First-principles data

Within GGA-PBEsol, MoYN3 in Ama2 (+1.5% biaxial strain in the (010) plane, other dimensions held) is found to have a calculated smallest direct gap of 1.147 eV.

Within r²SCAN+SOC, AlGa2Tl2N5 in R3m is found to have an atomic volume of 13.4 A^3/atom.

ZrCo2P2 in I4/mmm was studied in r2SCAN meta-GGA, where its mean density of states in a window of roughly ±0.2 eV centred on EF equals 0.323 states/eV per atom, its spin polarization ratio near the Fermi energy equals -12.81 % and its largest local magnetic moment (spin contribution) equals 0.705 μ_B.

Within r2SCAN meta-GGA, AlCuAgIr in F-43m is found to have an atomic volume of 14.0 A^3/atom.

Within DFT-LDA, C40 VSi2 in P6222 (+1.2% uniaxial strain along [11-20]) is found to have an atomic volume of 12.4 A^3/atom. In experiments on unstrained VSi2 (P6422), the volume is 12.82 Å³/atom (diffraction).

ordered In0.5Al2.5N2As in R3 was studied in r2SCAN meta-GGA, where its calculated smallest direct gap equals 1.869 eV.

Cu3BaO4 in Cmmm (+4.5% uniaxial strain along [001]) was studied in r2SCAN meta-GGA (remark: without LO-TO splitting), where its highest optical phonon frequency at Γ equals 604 cm^-1.

Within HSE06 hybrid DFT, ordered BaZnSi0.5Sn0.5 in P-6m2 (remark: doubtful: it includes the strain energy of another functional's geometry) is found to have a ΔHf of -0.48 eV per atom.

Within BLYP, Ga3PtLa2 in Imm2 is found to have a mean density of states in a window of roughly ±0.2 eV centred on EF of 0.791 states/eV per atom.

Within GGA-PBEsol, ordered Ga0.4Al0.6As in Cm (at 4 GPa) is found to have an atomic volume of 21.7 A^3/atom.

Fe2LiSiP in I4mm was studied in PBEsol+DMFT, where its largest paramagnetic-state d-shell local moment at long times equals 0.294 μ_B, its largest instantaneous d-electron local moment equals 1.693 μ_B and its QP mass enhancement equals 1.460.

Within GGA-PBEsol, In3GaAs4 in P-4m2 (remark: without LO-TO splitting) is found to have a highest optical phonon frequency at Γ of 241 cm^-1.

Within HSE06 hybrid DFT, zinc-blende GaN in F-43m (+1% biaxial strain in the (110) plane) is found to have a calculated smallest direct gap of 2.830 eV. In experiments on unstrained GaN (zinc blende, F-43m), the band gap is 3.28 eV (direct).

Within r2SCAN meta-GGA, SnMgPb2Se4 in P2/m (remark: without LO-TO splitting) is found to have a highest optical phonon frequency at Γ of 181 cm^-1.

Ca2Rh in I4/mcm was studied in BEEF-vdW, where its mean density of states in a window of roughly ±0.2 eV centred on EF equals 0.603 states/eV per atom.

Within DFT-LDA, PbSe in P63mc is found to have an atomic volume of 29.0 A^3/atom. Measurements on PbSe (Fm-3m) find a volume of 28.45 Å³/atom (120 K, diffraction).

Within LDA (VWN), MoPt2-type Ni2V (+2% uniaxial strain along [001]) is found to have a mean density of states in a window of roughly ±0.2 eV centred on EF of 0.867 states/eV per atom and an average Fermi velocity of 3.389 10⁵ m/s.

Within GGA-PBEsol, Ga4Ag2YCa in Amm2 is found to have a lowest q = 0 optical phonon frequency ν_opt (minus sign if imaginary) of 75.94 cm^-1, an electron-phonon coupling strength λ of 0.273 and an electron MFP at 300 K of 10.64 nm.

NiRu2Hf3 in P4/mmm was studied in HSE06 hybrid DFT, where its lowest q = 0 optical phonon frequency ν_opt (minus sign if imaginary) equals 72.81 cm^-1.

TiZnCs2Te4 in I-42m was studied in HSE06 hybrid DFT (remark: without LO-TO splitting), where its highest optical phonon frequency at Γ equals 272 cm^-1.

RuPdCaSiGe in C2221 was studied in GGA-PBEsol, where its mean density of states in a window of roughly ±0.4 eV centred on EF equals 0.407 states/eV per atom, its Voigt–Reuss–Hill shear modulus equals 68.45 GPa, its Young's modulus (Voigt–Reuss–Hill average) equals 172.7 GPa, its highest phonon frequency at q = 0 for the cell used in the calculation equals 370.4 cm^-1, its formation energy referenced to the I-4m2 phases of CaPdRuGe2 and CaPdRuSi2 equals -4.295 meV/atom and its ν (Hill average) equals 0.262.

ordered Ba0.5Ca0.5Au2Si2 in Cmmm was studied in MACE-MPA-0 (machine-learned potential) (remark: without LO-TO splitting), where its highest optical phonon frequency at Γ equals 357 cm^-1.

Pb2GeSSe2 in Imm2 was studied in SevenNet-l3i5 (machine-learned potential) (remark: without LO-TO splitting), where its highest optical phonon frequency at Γ equals 179 cm^-1.

Within GGA-PBEsol, ScGdO2 in R-3m is found to have a net magnetization of 1.74 μB per atom.

Within HSE06 hybrid DFT, Ru2VTiSi4 in P4/mmm (remark: without LO-TO splitting) is found to have a highest optical phonon frequency at Γ of 390 cm^-1.

W2SrBa2O9 in R-3m (+1.12% shear strain between [1-100] and [0001]) was studied in PET-OMat-S (machine-learned potential), where its strain-induced change in total energy equals 0.282 meV/atom and its shear stress equals 0.564 GPa.

VNbHfN3 in Cm was studied in PBEsol+DMFT, where its calculated bandgap equals 0.00 eV.

ZnK4Sb2 in R-3m (+1% biaxial strain in the (10-10) plane) was studied in HSE06 hybrid DFT, where its calculated smallest direct gap equals 1.436 eV, its strain-induced change in total energy equals 0.854 meV/atom and its average in-plane stress (tensile positive) equals 0.304 GPa.

Ru2Lu in Fd-3m was studied in SevenNet-l3i5 (machine-learned potential), where its incompressibility equals 170 GPa.

CuRh2Zr in P4/mmm was studied in SCAN, where its mean density of states in a window of roughly ±0.2 eV centred on EF equals 0.858 states/eV per atom and its average Fermi velocity equals 3.018 10⁵ m/s.

Within SevenNet-0 (machine-learned potential), Cr2MnS4 in P-1 (remark: doubtful) is found to have a ΔHf of -0.70 eV per atom.

Au2BaP2 in I4/mmm was studied in r2SCAN meta-GGA, where its ΔHf equals -0.52 eV per atom.